DFT results

Crystal, Space group, Functional, Volume [Å³ per atom], lab value
trigonal IrRuLaO6, "P312, #149", r2SCAN meta-GGA, 14, -
rhombohedral EuCaN, "R3m, #160", r2SCAN+rVV10, 24, -
orthorhombic Mn2NiO4, "Fdd2, #43", r2SCAN meta-GGA, 11, Mn2NiO4 (Fd-3m): volume 10.77 Å³/atom (diffraction)
tetragonal FeLi2CsF6, "I4mm, #107", r2SCAN+U, 15, -
rhombohedral Fe5NiO8, "R-3m, #166", r2SCAN+U, 11, -
cubic InTa3, "Pm-3n, #223", DFT (PBE), 19, -
hexagonal LiNaO, "P-62m, #189", r2SCAN meta-GGA, 10, -
cubic AgMgLaCa, "F-43m, #216", r2SCAN meta-GGA, 29, -
hexagonal AuCa2LiP2, "P-6m2, #187", r2SCAN+rVV10, 20, -
hexagonal RhRbO2, "P63/mmc, #194", DFT (PBE), 14, -
monoclinic BaTlNaO3, "C2/c, #15", r2SCAN+rVV10, 16, -
Na5AuBi2, C2/m, r2SCAN meta-GGA, 30, -
tetragonal Np2TlO6, "P4/nmm, #129", r2SCAN meta-GGA, 17, -
tetragonal Mn2ThP2, "I4/mmm, #139", r2SCAN meta-GGA, 17, -
LiMgPdSn-type CoFeMnSi, -, DFT (PBE), 11, -
tetragonal Pt2YSi2, "P4/nmm, #129", DFT (PBE), 17, -
rhombohedral Sn2Ru3S2, "R-3m, #166", r2SCAN meta-GGA, 18, -
monoclinic Co2Bi2Sr3O9, "C2, #5", r2SCAN+U, 15, -
BaAg2SnSe4, P2/c, r2SCAN meta-GGA, 32, "BaAg2SnSe4 (I222): volume 27.81 Å³/atom (298 K, diffraction)"
rhombohedral CrMnBa2O6, "R-3m, #166", r2SCAN meta-GGA, 13, -
NiSiP4, P2/m, r2SCAN meta-GGA, 15, -
RbLaTe4, P4/nbm, r2SCAN+rVV10, 37, -
tetragonal Cd2Tl5F13, "I4/mmm, #139", r2SCAN meta-GGA, 16, -
Lu4Zn15, C2/m, r2SCAN meta-GGA, 17, -
orthorhombic NiBaN, "Pnma, #62", r2SCAN+rVV10, 20, -
hexagonal AlPdTa, "P-62c, #190", r2SCAN meta-GGA, 16, -
Si3P4S12, I-43d, r2SCANh, 26, -
orthorhombic FeSrBa3O5, "Cmcm, #63", r2SCAN+U, 19, -
rhombohedral HfOS, "R-3m, #166", r2SCAN meta-GGA, 17, -
orthorhombic SnGaPd4Ba2, "Pnnm, #58", r2SCAN+rVV10, 24, -
monoclinic LaSrN2, "C2/m, #12", r2SCAN meta-GGA, 20, -
monoclinic MoCaF6, "P21/c, #14", r2SCAN+U, 18, -